Computed values

cubic perovskite yttrium orthoaluminate [Pm-3m, no. 221] by DFT-LDA => hole mass (harmonic mean over directions) 0.738 m_e
In3Ga3S2Se4 [Cm, no. 8], -3% strain applied along the [100] axis by rev-vdW-DF2 => mean electron mass 0.08 m_e
Ge8Si7C [Cm, no. 8] by GFN1-xTB (tight binding) => volume 21 Å³/atom
ScGaAs2 [P3m1, no. 156], P = 4 GPa by PET-MAD-S 1.6 (machine-learned potential) => volume 24 Å³/atom
InAlGa2N3P [Pm, no. 6], -3% biaxial strain parallel to (001) by DFT-LDA => energy relative to the unstrained cell 22.55 meV/atom, mean in-plane stress, positive in tension -8.858 GPa
γ-silicon nitride [Fd-3m, no. 227] by TPSS (remark: doubtful: it includes the strain energy of another functional's geometry) => energy of formation -1.1 eV/atom; vs experiment: formation enthalpy = -776 kJ/mol, or -1.149 eV/atom (powder, oxide melt drop solution calorimetry)
Ta2NbN3 [P-6, no. 174] by SevenNet-l3i5 (machine-learned potential) => shear modulus (Hill average) 126.5 GPa, Young's modulus (Hill average) 327.7 GPa, elastic constant C11 392.9 GPa, elastic constant C12 226.6 GPa, elastic constant C13 153.0 GPa, elastic constant C33 549.7 GPa
LiBGeO4 [I-4, no. 82] by DFT (r2SCAN) => energy of formation -2.3 eV/atom
HfTiN2 [P3m1] by DFT (PBEsol) => energy of formation -1.9 eV/atom
TiPt3Si3Ge [Pm, no. 6] by TPSS (remark: doubtful: it includes the strain energy of another functional's geometry) => energy of formation -0.6 eV/atom
Hf3Mo3C2N4 [P-3m1, no. 164], P = 5 GPa by DFT (r2SCAN) => change in volume -1.758 %
TaHf2VC2 [Cm], on the lattice of TaNb2VC2 by DFT (PBE) => computed band gap 0.0 eV
W4Se5Te3 [Pm] by MS2 (remark: doubtful: it includes the strain energy of another functional's geometry) => energy of formation -0.4 eV/atom
manganese gallium nitride [Pm-3m, no. 221] by DFT (PBEsol) => volume 10 Å³/atom; vs experiment: volume = 11.85 Å³/atom (diffraction)
AgP2BiS6, sheet by PET-OMAD-S (machine-learned potential) => lowest optical phonon at the zone centre (negative if imaginary) 13.27 cm⁻¹
VMoSe3Te [P3m1], on the lattice of WMoSe3Te by PBE+D3(BJ) => mean distance to the nearest neighbour 2.538 Å, mean distance from the V site to its 6 nearest neighbours 2.533 Å
Ga3AlIn2N6 [P31m, no. 157], -1.5% strain applied along the [1-100] axis by DFT (r2SCAN) => mean transverse strain 0.393 %
ordered Zr0.5Ti0.5Si [P2_1/m, no. 11] by DFT (PBE) => shortest distance from Si to its first shell of neighbours 2.428 Å, longest distance from Si to its first shell of neighbours 2.862 Å
NaCl-type sodium iodide, +0.5% biaxial strain parallel to (111) by PBE0 => computed band gap 5.4 eV; vs experiment: unstrained NaI (Fm-3m): band gap = 5.9 eV (300 K, Tl-activated scintillator)
AlB3N4 [Imm2] by GFN1-xTB (tight binding) (remark: doubtful: it relaxed to a cell whose proportions differ from the given one's by over 8%) => volume 12 Å³/atom
ordered Mg0.25Zn0.75Se [P3m1, no. 156], +1.5% biaxial strain parallel to (0001) by hybrid DFT (HSE06) => computed smallest direct gap 2.363 eV
hexagonal gallium phosphide by WC (remark: doubtful: it includes the strain energy of another functional's geometry) => energy of formation -0.4 eV/atom; vs experiment: GaP (sphalerite, F-43m): formation enthalpy = -24.4 kcal/mol, or -0.529 eV/atom (298 K, dissociation pressure)
ScYAl2O6 [P-3m1, no. 164] by MACE-MPA-0 (machine-learned potential) (remark: without LO-TO splitting) => top optical phonon 790 cm-1
B4N3As [P-6m2, no. 187] by PBE+D3(BJ) => volume 11 Å³/atom
ordered K0.5Li0.5NbO3 [R3, no. 146] by DFT (PBE) => volume 13 Å³/atom
A15 V3Si [Pm-3n], on the lattice of V3Ge by PET-OMAD-S (machine-learned potential) => lowest optical phonon at the zone centre (negative if imaginary) 176.6 cm⁻¹
YLuSi2O7 [C2, no. 5] by DFT (r2SCAN) => mean electron mass 0.51 m_e
MoReS3Se [P3m1, no. 156] by DFT-LDA => net moment 0.1 μB/atom
C3Si [P-4m2, no. 115], under biaxial strain of +2% in the (001) plane, other dimensions fixed by DFT (PBEsol) => mean distance to the nearest neighbour 1.710 Å, shortest distance from Si to its first shell of neighbours 1.844 Å, longest distance from Si to its first shell of neighbours 1.844 Å
NbMoSe2Te2, sheet, +1.5% equibiaxial in-plane strain by DFT (PBE) => density of states within about 0.2 eV of the Fermi level 0.532 states/eV per atom, energy relative to the unstrained cell 4.593 meV/atom, mean in-plane stress, positive in tension 1.196 N/m
Ru4Ge3Sn [R3] by DFT (PBEsol) => energy of formation -0.2 eV/atom
Na3AgS2 [Ibam, no. 72], -0.5% biaxial strain parallel to (001) by DFT (PBEsol) => hole mass (harmonic mean over directions) 1.254 m_e, energy relative to the unstrained cell 0.265 meV/atom, mean in-plane stress, positive in tension -0.259 GPa